- SnZnBr$_6$ (No. 148): PET-OMat-S (machine-learned potential) bulk modulus 21 GPa
- V$_2$ScN$_2$I (No. 187): PET-MAD-S 1.6 (machine-learned potential) bulk modulus 139 GPa
- wurtzite BAs (No. 186): MACE-MPA-0+D3(BJ) (machine-learned potential) bulk modulus 173 GPa; vs experiment: BAs (cubic, F-43m): bulk modulus 148 GPa
- LiPd2Sn (Fm-3m): MACE-MPA-0 (machine-learned potential) bulk modulus 94 GPa
- ZnMgGe$_2$O$_6$ (No. 146): SevenNet-0 (machine-learned potential) bulk modulus 164 GPa
- Ga$_2$InN$_3$ (No. 156): PET-OMat-S (machine-learned potential) bulk modulus 145 GPa
- ZrSiSe (No. 129), on the lattice of ZrSiS: DFT (PBEsol) bulk modulus 176 GPa; vs experiment: ZrSiSe (tetragonal P4/nmm): bulk modulus 80 GPa (298 K, Birch-Murnaghan fit, B0' = 16, high-pressure synchrotron XRD)
- ZnY (No. 221), on the lattice of YCu: DFT (PBE) bulk modulus 81 GPa; vs experiment: unstrained ZnY (Pm-3m): bulk modulus 64.2 GPa (single crystal, from single-crystal elastic constants)